Simulation summary

We ran HISS on CsLiGeF6 in P312 ((0001) biaxial strain, ε = +3%) (remark: without LO-TO splitting) and found that its highest zone-center phonon is 633 cm-1.
We ran DFT-PBEsol on CsRbK2ZnSb2 in R3m and found that its formation energy is -0.40 eV/atom.
When LaYBi in Fmmm is calculated with DFT-PBEsol, the lattice constant a is 6.316 Å, the lattice constant b is 6.317 Å, the lattice constant c is 17.84 Å, the density is 8.154 g/cm³, the mean distance to the nearest neighbour is 3.139 Å and the mean distance from La to its 8 nearest neighbours is 3.285 Å.
We ran optB88-vdW on NbIr3 in Pm-3m (remark: without LO-TO splitting) and found that its highest zone-center phonon is 163 cm-1.
We ran PET-OMAD-S (machine-learned potential) on Mg2Zn3Te5 in Imm2 and found that its mean lattice thermal conductivity at 300 K is 8.954 W/(m K) and its mean lattice thermal conductivity at 300 K with a single isotope of each element is 9.210 W/(m K).
When AgBC4N4 in P-43m (-1% axial strain in the [001] direction) is calculated with DFT (LDA), the energy relative to the unstrained cell is 0.050 meV/atom and the uniaxial stress, positive in tension is -0.089 GPa.
We ran DFT-PBEsol on CdCo3O4 in R3m (remark: not the ground state) and found that its density of states within about 0.2 eV of the Fermi level is 0.873 states/eV per atom, its spin polarisation near the Fermi level is -60.72 % and its largest spin moment on one atom is 2.382 μB.
We ran PET-OMat-S (machine-learned potential) on V3Mo3Au2 in R32 and found that its elastic constant C44 is 87.75 GPa, its Poisson's ratio (Hill average) is 0.363, its longitudinal speed of sound in a polycrystal is 5.126 km/s, its transverse speed of sound in a polycrystal is 2.376 km/s and its elastic Debye temperature is 321.3 K.
When LaCuGa2Al in I-4m2 (with the lattice vectors of LaAgGa2Al) is calculated with DFT (r2SCAN), the resistivity from phonons at 300 K (in the basal plane) is 21.57 μΩ cm, the resistivity from phonons at 300 K (along c) is 37.72 μΩ cm, the electron-phonon coupling constant λ is 0.375 and the electrons' mean free path at 300 K is 9.094 nm.
We ran PET-MAD-S 1.6 (machine-learned potential) on Ba2PtI in P21/m and found that its formation energy is -1.39 eV/atom.
We ran PBEsol+SOC on Mn2FeSn in P4/mmm and found that its magnetic moment is 1.53 μB/atom. Measurements on Mn2FeSn (alloy, P63/mmc) find a saturation moment per atom of 1.045 μB (5 K, neutron powder diffraction).
We ran HISS on Nb2Tl in I4/mmm (remark: without LO-TO splitting) and found that its highest zone-center phonon is 223 cm-1.
We ran vdW-DF-cx on Cs4TeSe in P4/mmm and found that its elastic constant C33 is 24.24 GPa, its elastic constant C44 is 2.83 GPa, its Poisson's ratio (Hill average) is 0.373, its longitudinal speed of sound in a polycrystal is 2.244 km/s, its transverse speed of sound in a polycrystal is 1.010 km/s and its elastic Debye temperature is 91.06 K.
When Ba2PtH4 in I4/mmm is calculated with DFT-PBEsol, the bulk modulus is 39 GPa.
We ran GFN1-xTB (tight binding) on WMoS2Se2 in P-6m2 (remark: doubtful: it relaxed to a cell whose proportions differ from the given one's by over 8%) and found that its electron effective mass is 0.59 m_e.
When Ir2PtNi in I-4m2 (+0.75% biaxial strain in the (001) plane) is calculated with WC, the density of states within about 0.2 eV of the Fermi level is 1.194 states/eV per atom and the mean Fermi velocity is 3.339 10⁵ m/s.
When W2SO5 in P4mm is calculated with hybrid DFT (HSE06), the formation energy is -1.76 eV/atom.
We ran MACE-MPA-0 (machine-learned potential) on CaS2 in C2/c and found that its formation energy is -1.33 eV/atom.
We ran DFT (r2SCAN) on GeS2 in P3121 ((0001) biaxial strain, ε∥ = +1.5%, ε⊥ = 0) and found that its energy relative to the unstrained cell is 2.172 meV/atom and its mean in-plane stress, positive in tension is 0.960 GPa.
We ran DFT-PBEsol on RuNi4 in R-3m and found that its volume is 11.2 Å³/atom.
We ran DFT (r2SCAN) on Pb2Se3S in R-3m and found that its formation energy is -0.11 eV/atom.
When KTlCu2Br3Cl in P1 is calculated with DFT (r2SCAN), the volume is 29.8 Å³/atom.
We ran DFT (r2SCAN) on Pd2P4S11O in P2 (remark: doubtful: the cell and its end members may not have kept one structure) and found that its energy of mixing from PdP2O6 and PdP2S6 in the Pmna structure is 15.35 meV/atom.
We ran DFT-PBEsol on Y2SSe2 in Immm (+3% biaxial strain in the (100) plane, other dimensions held) and found that its calculated smallest direct gap is 1.464 eV.
We ran hybrid DFT (HSE06) on CaIn2SnO6 in R3 (under 9 GPa) and found that its lowest optical phonon at the zone centre (negative if imaginary) is 143.0 cm⁻¹.
When Zr2HfC3 in Immm is calculated with hybrid DFT (HSE06), the calculated band gap is 0.00 eV.
We ran MS1 on ZrGeO4 in I41md and found that its formation energy is -2.56 eV/atom.
We ran PET-OMAD-S (machine-learned potential) on CsNbOBrCl3 in P1 and found that its bulk modulus is 9 GPa.
When Fr2RbBiH6 in Fm-3m is calculated with HSE12, the hole mass (harmonic mean over directions) is 1.080 m_e, the shear modulus (Hill average) is 8.28 GPa, the Young's modulus (Hill average) is 20.92 GPa, the elastic constant C11 is 31.57 GPa, the elastic constant C12 is 6.24 GPa and the elastic constant C44 is 6.20 GPa.
When LiBrF4 in I-4 is calculated with AFQMC, the cohesive energy is 2.652 eV/atom.
We ran DFT-PBEsol on MgYPdCu in F-43m and found that its bulk modulus is 87 GPa.
We ran DFT-PBEsol on Ni3Sn in P63/mmc ((0001) biaxial strain, ε = -0.8%) and found that its density of states within about 0.2 eV of the Fermi level is 0.581 states/eV per atom, its energy relative to the unstrained cell is 1.771 meV/atom and its mean in-plane stress, positive in tension is -2.885 GPa.